DFT results

Task: estimate the r2SCAN meta-GGA result for VMoP2 in Imm2.
Answer: volume 13.8 Å³/atom

Task: estimate the r2SCAN meta-GGA result for WNa<sub>2</sub>F<sub>6</sub> in I4/mmm, no. 139.
Answer: volume 14.1 Å³/atom

Q: What does r2SCAN meta-GGA give for VPdGa in F-43m?
A: The volume is 16.4 Å³/atom.

Experimentally, HfNBr (Pmmn) has a volume of 21.12 Å³/atom (diffraction).
Task: estimate the r2SCAN+D4 result for HfNBr in Pmmn.
Answer: volume 21.4 Å³/atom

Q: What does r2SCAN+rVV10 give for Li2 Mg4 Mn1 Ni1 O8 in C2/m, No. 12?
A: The volume is 8.7 Å³/atom.

Q: What does DFT (PBE) give for PbPt<sub>2</sub>Lu<sub>2</sub> in P4/mbm, no. 127?
A: The volume is 21.9 Å³/atom.

Task: estimate the r2SCAN+rVV10 result for Zn<sub>3</sub>K<sub>2</sub>Te<sub>4</sub> in P4<sub>2</sub>/nnm, no. 134.
Answer: volume 30.4 Å³/atom

Q: What does r2SCAN meta-GGA give for Fe<sub>3</sub>Zn<sub>2</sub>Ag<sub>5</sub>O<sub>10</sub> in C2/m, no. 12?
A: The volume is 12.2 Å³/atom.

In the lab, GaAgSe2 (I-42d) shows a volume of 24.42 Å³/atom (diffraction).
Q: What does r2SCAN+rVV10 give for chalcopyrite GaAgSe<sub>2</sub>?
A: The volume is 24.5 Å³/atom.

Task: estimate the r2SCAN+D4 result for P<sub>2</sub>H<sub>9</sub>Cl<sub>7</sub> in P1, no. 1.
Answer: volume 18.6 Å³/atom

Q: What does r2SCAN meta-GGA give for BePbO<sub>3</sub> in C2/m, no. 12?
A: The volume is 11.1 Å³/atom.

Measurements on MgIn2S4 (Fd-3m) find a volume of 21.80 Å³/atom (diffraction).
Task: estimate the r2SCAN+rVV10 result for MgIn2S4 in R-3m.
Answer: volume 23.7 Å³/atom